crystal & symmetry & system & functional & remark & result & lab value \\
\hline
Zn$_2$Be$_4$Ni$_7$Si & P4/mmm & - & r2SCAN & - & calculated band gap 0.0 eV & - \\
Nd4Zn12PbSnGe4 & Pmm2 & - & r2SCAN & - & density 7.58 g/cm³; energy above competing phases 80 meV/atom; states at Fermi level 0.27 per eV per atom & - \\
Sc$_3$NaO$_3$N & Pm-3m & - & r2SCAN & - & shear modulus 134 GPa; Young's modulus 324 GPa & - \\
cobalt digermanide & Fm-3m & - & r2SCAN & - & volume 15 Å³ per atom & - \\
Sc4As3Te & R-3m & spin-orbit: if heavy & the bands' velocities (r2SCAN, with PBEsol's spin-orbit correction) & - & plasma energy in r2SCAN, with any correction for spin-orbit coupling 2.61 eV & - \\
Ce2CH2 & P-3m1 & - & r2SCAN+D4 & the magnetic order is undecided & net moment 0.4 μB per atom & - \\
Zr$_2$Sc$_3$N$_5$ & I4/mmm & - & r2SCAN+rVV10, for the best-conducting or the mean polarisation & - & energy of the lowest plasmon for the best-conducting or the mean polarisation 2.20 eV & - \\
AlZnAsSe & P3m1 & temperature: 300, grain: 20 & Boltzmann equation in PET-MAD, on a structure that the potential relaxed and DFT didn't & - & mean lattice thermal conductivity in grains of 20 nm at 300 K by the Boltzmann equation in a learned potential 4.09 W/(m K) & - \\
GdTaO3 & Amm2 & - & HSE06 & - & volume 13 Å³ per atom & - \\
Ti3O5 & Cmcm & - & r2SCAN+U & - & volume 12 Å³ per atom & volume = 10.77 Å³/atom (diffraction) \\
MoTa$_4$Se$_{10}$ & P-3m1 & - & r2SCAN+rVV10 & the magnetic order is undecided & largest atomic moment 0.39 μB; magnetisation 0.06 T; size of the spin polarisation at Fermi level 13 %; lead of parallel spins over the best other order -10 meV per magnetic atom & - \\
CaSiTeO$_6$(11-24) & P6$_3$22 & - & r2SCAN & - & surface energy 1.1 J/m² & - \\
potassium fluoride & P6$_3$/mmc & - & r2SCAN & - & volume 19 Å³ per atom & KF (Fm-3m): volume = 19.11 Å³/atom (diffraction) \\
PtGeTe & Pca2$_1$ & - & r2SCAN+rVV10 & - & density 10.61 g/cm³; energy above competing phases 9 meV/atom; cohesive energy 4.73 eV/atom & - \\
WCoTe$_4$ & P2$_1$/m & - & r2SCAN+rVV10 & - & shear modulus 22 GPa; Young's modulus 57 GPa & - \\
Pt2Al3O6H & P-3m1 & - & r2SCAN+D4 & - & net moment 0.0 μB per atom & - \\